Simulation summary

crystal	symmetry	system	measured	method	remark	V/N [A^3/atom]
RuCo2Cu	C2/m	+3.6% uniaxial strain along [010]	-	SevenNet-0 (machine-learned potential)	not the ground state	12
MgZnSiO4	I212121	+1% uniaxial strain along [010]	-	MACE-MPA-0 (machine-learned potential)	-	12
TaNb3N4	Cmmm	-	-	PET-OMat-S (machine-learned potential)	-	11
Sc3InN4	P4/mmm	-1% uniaxial strain along [100]	-	PBEsol	-	12
Cs2SnBr3I3	Fmm2	+1.2% biaxial strain in the (100) plane	-	PBE	-	45
TiTaMoAl	F-43m	-	-	EAM (force field)	-	18
InGaAl2N4	P-42m	-	-	PBE	-	12
cubic perovskite rubidium trifluorozincate	Pm-3m	-	RbZnF3 (P63/mmc): volume = 14.50 Å³/atom (diffraction)	PBE	-	15
Al2B4N5P	P3m1	-	-	r2SCAN+rVV10	-	9
CuIn2Sn2	C2/c	-	-	SevenNet-l3i5 (machine-learned potential)	-	24
nitratine (NaNO3)	R-3c	at 3 GPa	NaNO3 (R-3c) at ambient pressure: volume = 12.48 Å³/atom (293 K, diffraction)	PBE	-	12
Co9PtNi2	P4/mmm	-	-	EAM (force field)	-	11
InGa2N3	P3m1	-	-	PET-OMat-S (machine-learned potential)	-	13
Ta2WCN2	Amm2	-	-	LDA	-	11
bismuth orthoniobate	Cmmm	-	BiNbO4 (P-1): volume = 13.55 Å³/atom (diffraction)	PBEsol	-	14
Lu2Ni3Si5	Ibam	-1% uniaxial strain along [010]	-	PET-OMat-S (machine-learned potential)	-	15
FeB-type TiSi	Pnma	+3% biaxial strain in the (100) plane	-	LDA	-	15
HfTiNbN3	P3m1	-2.4% biaxial strain in the (0001) plane	-	PBE	-	10
PbLaV2O5	P4/mmm	-	-	CHGNet 0.3.0 (machine-learned potential)	-	14
cubic strontium dichloride	-	-	volume = 28.30 Å³/atom (diffraction)	SevenNet-l3i5 (machine-learned potential)	-	29
Ga3As2Sb	P3m1	-	-	LDA	-	24
SnSi4	C2/m	-	-	PBEsol	-	22
GeSiC2	I-42d	-	-	PBE+D3(BJ)	-	11
VNbO4	Cmmm	+3% biaxial strain in the (010) plane	-	CHGNet 0.3.0 (machine-learned potential)	-	12